DFT (PBEsol) gives RuIrO₄ in P2₁/c a DOS near EF (about ±0.4 eV) of 0.558 states/eV per atom.
MACE-MPA-0 (machine-learned potential) predicts that aluminum orthotantalate in C2/c (remark: doubtful) has an enthalpy of formation of -3.04 eV per atom.
DFT (PBE) predicts that hexagonal close-packed elemental lithium (uniaxial strain ε = -1% along [11-20]) has a c lattice constant of 5.070 Å, a calculated density of 0.573 g/cm^3, an average distance from each atom to its closest neighbor of 2.999 Å, a shortest Li nearest-neighbour distance of 2.999 Å, a maximum first-shell Li–neighbour separation r_max of 3.086 Å and an average strain perpendicular to the loading direction of 0.416 %. Experimentally, unstrained Li (P63/mmc) has a = 3.111, c = 5.093 Å (78 K, diffraction). Experimentally, unstrained Li (hcp, P63/mmc) has a density of 0.544 g/cm³ (78 K, X-ray diffraction).
DFT (r2SCAN) gives Rb2LaLuS4 in C2/m a harmonic average of the effective mass of holes over crystal directions of 0.698 m_0.
PET-MAD-S 1.6+D3(BJ) (machine-learned potential) predicts that InGaS2 in Pm has a Hill shear modulus of 20.03 GPa and an aggregate Young's modulus Y (VRH) of 50.44 GPa.
MS2 gives LuFe6Ge3Si3 in P-6m2 (+1.6% uniaxial strain along [0001]) a DOS near EF (about ±0.4 eV) of 0.500 states/eV per atom, an electron spin polarization in an energy window around EF of -27.04 % and a largest atomic spin magnetic moment of 1.470 μ_B.
PBE+D3(BJ) predicts that SnCuO2 in P4mm has a mean atomic volume of 15.1 Å3/atom.
DFT (PBE) gives tripotassium orthovanadate in I-42m (remark: doubtful) an average electron effective mass of 0.90 m_0.
DFT (PBEsol) gives AlCu in P4/mmm (uniaxial strain ε = -2.25% along [110]) an a of 2.749 Å, a c lattice constant of 3.439 Å, a calculated density of 5.786 g/cm^3, an average distance from each atom to its closest neighbor of 2.585 Å, a shortest Al nearest-neighbour distance of 2.585 Å and a maximum first-shell Al–neighbour separation r_max of 2.749 Å. Measurements on unstrained AlCu (body-centered orthorhombic) find a density of 5.13 g/cm³.
PET-MAD-S 1.6 (machine-learned potential) predicts that cubic BaMoO₃ (under 4 GPa) (remark: without LO-TO splitting) has a highest-frequency Γ mode without LO–TO splitting of 551 cm-1.
DFT (PBE) predicts that antiperovskite Fe₂Ni₂N in P4/mmm (-2.4% biaxial strain parallel to (001)) has a magnetic moment per atom of 1.26 Bohr magnetons per atom.
GW (G0W0 from PBE) predicts that MoSTe in R3m (+3% biaxial strain parallel to (0001), zero out-of-plane strain) has a calculated direct gap Eg,dir of 1.526 eV.
PBE+U predicts that CdCoPO5 in C2 has an enthalpy of formation of -1.91 eV per atom.
PBEsol+D3(BJ) gives Mg₃CTe in Pm-3m (+0.8% biaxial strain parallel to (001)) a mean atomic volume of 17.6 Å3/atom.
HSE03 predicts that h-boron nitride in P6₃/mmc has a calculated electronic band gap of 4.57 eV. Experimentally, it has an optical gap of 5.96 eV (luminescence excitation).
r²SCAN+D3(BJ) predicts that ZrSiC₂ in P6₃mc (uniaxial strain ε = -2.25% along [0001]) (remark: doubtful) has a static k value of 17.3.
DFT (PBEsol) predicts that lithium indium disulfide in P3m1 has a harmonic average of the effective mass of holes over crystal directions of 0.805 m_0, a Hill shear modulus of 14.33 GPa, an aggregate Young's modulus Y (VRH) of 38.03 GPa, a C11 of 69.77 GPa and a C12 of 35.73 GPa.
DFT (PBE) gives cubic caesium lead bromide in Pm-3m (-1% biaxial strain parallel to (111)) a total energy per atom referenced to zero strain of 0.571 meV/atom and a mean biaxial stress (tension positive) of -0.198 GPa.
AM05 predicts that Co₅Pd in Amm2 (+3% biaxial strain parallel to (001), zero out-of-plane strain) has a magnetic moment per atom of 1.48 Bohr magnetons per atom.
DFT (PBE) gives rutile WO2 in P42/mnm (at 2.5 GPa) a mean atomic volume of 11.0 Å3/atom. Experimentally, WO2 (P21/c) at ambient pressure has a volume of 11.09 Å³/atom (diffraction).
DFT (PBE) predicts that wurtzite InSb in P63mc (+2.4% uniaxial strain along [1-100], other dimensions held) (remark: without LO-TO splitting) has a highest-frequency Γ mode without LO–TO splitting of 162 cm-1. In the lab, unstrained InSb (zinc blende, F-43m) shows a highest zone-centre phonon of 180 cm⁻¹ (Raman spectroscopy).
DFT-LDA gives BSb in P-6m2 a C44 of 6.14 GPa.
HSE06@PBE predicts that NbSbO5 in Cc (-2.4% biaxial strain in the (001) plane) has a calculated direct gap Eg,dir of 3.974 eV.
CHGNet 0.3.0 (machine-learned potential) gives dysprosium oxide telluride in I4/mmm (+1.5% biaxial strain parallel to (001)) a mean atomic volume of 19.5 Å3/atom. Experiment gives unstrained Dy2O2Te (I4/mmm) a volume of 19.09 Å³/atom (diffraction).